DFT results

Within LAK, MgScTa in I4mm is found to have a computed band gap of 0.00 eV.
ZnCaOS in No. 186 (+0.75% uniaxial deformation along [11-20]) was studied in r2SCAN, where its mean transverse strain equals -0.234 %.
Within PBEsol, Bi3GaZr2 in No. 115 is found to have a formation energy of -0.39 eV per atom.
Within EAM (force field), Mo5Ta3 in No. 115 is found to have a lowest optical phonon at the zone centre (negative if imaginary) of 110.7 cm⁻¹.
In2TlRbCl4 in No. 10 (+3.6% equibiaxial strain in (010)) was studied in LDA, where its volume equals 31.4 Å³ per atom.
Within MACE-MPA-0 (machine-learned potential), Na2SrSiSSe3 in No. 8 (remark: without LO-TO splitting) is found to have a highest zone-center phonon frequency of 464 cm⁻¹.
AlB2-type ScB2 was studied in PBEsol, where its volume equals 9.8 Å³ per atom. Measurements on it find a volume of 10.08 Å³/atom (diffraction).
VFeCoGa in F-43m was studied in r2SCAN (remark: doubtful), where its volume equals 11.6 Å³ per atom.
Within r2SCAN, HGaO2 in No. 160 (remark: doubtful: two programs disagree under PBEsol) is found to have a lattice constant c of 13.61 Å.
Sr4IrAu in P4/mmm was studied in PBEsol, where its density of states within about 0.4 eV of the Fermi level equals 0.365 states/eV per atom.
ZnHgMg2S4 in No. 156 was studied in PBEsol, where its bulk modulus equals 62 GPa.
Sc6YN7 in I4/mmm was studied in PBEsol, where its bulk modulus equals 203 GPa.
HfAl2MgO6 in No. 146 (fixed MgGa2HfO6 cell) was studied in SCAN, where its computed smallest direct gap equals 5.594 eV.
Within r2SCAN, TiCuNi2 in No. 139 is found to have a formation energy of -0.34 eV per atom.
Within PBEsol, BaScAgTe3 in Cmcm is found to have a shear modulus (Hill average) of 22.55 GPa, a Young's modulus (Hill average) of 57.49 GPa, a highest zone-centre vibration of the computed cell of 201.9 cm⁻¹, a Poisson's ratio (Hill average) of 0.275, a longitudinal speed of sound in a polycrystal of 3.377 km/s and a transverse speed of sound in a polycrystal of 1.882 km/s.
SnHgSTe in No. 12 was studied in SG4, where its computed band gap equals 0.00 eV.